Hf2TiVN4 (P2/m) by DFT (PBE) → net moment 0.1 μB/atom
PbMnCl6 (Pmma) by rVV10 → net moment 0.5 μB/atom
L12 TiCo3 (Pm-3m) by DFT (PBE) → net moment 0.7 μB/atom
Sr2RuTaO6 (P4/mmm), +0.75% uniaxial strain along [110] by DFT (PBEsol) → net moment 0.1 μB/atom
Li3VP2O8 (C2/m) by DFT (r2SCAN) → net moment 0.1 μB/atom
Ba2SrCr2O7 (I4/mmm) by PBE+U → net moment 0.3 μB/atom
MnCoAsCl (P3m1), under 4 GPa by DFT (PBEsol) → net moment 0.6 μB/atom
SrYNi2O5 (P4/mmm) by DFT (r2SCAN) → net moment 0.3 μB/atom
bcc iron by DFT (PBEsol) → net moment 2.1 μB/atom; vs lab value: saturation moment per atom 2.21 μB (total moment, spin plus orbital)
iron monoaluminide (FeAl) (Pm-3m) by DFT (PBE) → net moment 0.4 μB/atom
Rb3CrBr6 (I4/mmm) by DFT (r2SCAN) → net moment 0.3 μB/atom
rutile VO2 (P42/mnm) by DFT (PBE) → net moment 0.3 μB/atom
cuprous chromite (CuCrO2) (C2/m), biaxial ε∥ = +1%, (001) plane by mBJ → net moment 0.0 μB/atom
MoVS3Te, 2D sheet, isotropic in-plane strain of +1.2% by DFT (PBEsol) → net moment 0.0 μB/atom
NaCoO2 (Pmmn) by PBEsol0 → net moment 0.5 μB/atom
fcc cobalt monohydride by DFT (PBEsol) → net moment 0.6 μB/atom
NaAg2CrF6 (P21/c) by PBE+U → net moment 0.3 μB/atom
CoMnP (P-62m), Amm2 starting geometry by DFT (PBE) → net moment 1.0 μB/atom; vs lab value: CoMnP (Pnma): net moment 1.01 μB/atom (from the magnetisation)
MoFe2B4 (Immm) by DFT (LDA) → net moment 0.2 μB/atom
VOSe (Cmmm), -3.6% axial strain in the [100] direction by DFT (PBEsol) → net moment 0.3 μB/atom
Mn3Fe3Sn2 (P-6m2) by DFT (PBEsol) → net moment 1.4 μB/atom
NaTi6Cr2O13 (R-3) by PBE+U → net moment 0.0 μB/atom
Eu2Cd2SiP (Pmmn) by PBE+U → net moment 2.4 μB/atom
Li2VMo2O8 (P1) by PBE+U → net moment 0.2 μB/atom
Cu3Co (P4/mmm) by DFT (r2SCAN) → net moment 0.5 μB/atom
La2FeAlO6 (P4/mmm) by DFT (PBE) (remark: doubtful) → net moment 0.2 μB/atom
FeCo6Pt (P4/mmm) by revPBE → net moment 1.6 μB/atom
Fe2Pt3Ni3 (Pmmm) by DFT (PBEsol) → net moment 1.2 μB/atom
spinel nickel germanate, biaxial ε∥ = -0.75%, (001) plane by PBEsol0 → net moment 0.6 μB/atom
LaCrSi2O7 (Cmme) by PBE+U → net moment 0.3 μB/atom
VTaSe4 (P-6m2), ferromagnetic order by DFT (r2SCAN) → net moment 0.3 μB/atom
diiron arsenide (Fe2As) (P4/nmm) by DFT (LDA) → net moment 1.0 μB/atom